CsPrHgSe3 (Cmcm): theory against experiment

### Volume
| source | value | notes |
|---|---|---|
| expt. | 31.99 Å³/atom | 153 K, diffraction |
| r²SCAN | 33.7 Å³/atom | calculated |
| r²SCAN+rVV10 | 32.5 Å³/atom | calculated |
| HSEsol | 32.34 Å³/atom | calculated |
| HSE06+D3 | 31.22 Å³/atom | calculated |
| GGA-PBE | 34.67 Å³/atom | calculated |

### Density
| source | value | notes |
|---|---|---|
| expt. | 6.153 g/cm³ | orthorhombic, 153 K, calculated from X-ray cell |
| r²SCAN+rVV10 | 6.06 g/cm³ | calculated |
| HSEsol | 6.09 g/cm³ | calculated |
| HSE06+D3 | 6.31 g/cm³ | calculated |
| GGA-PBE | 5.68 g/cm³ | calculated |
| r²SCAN | 5.84 g/cm³ | calculated |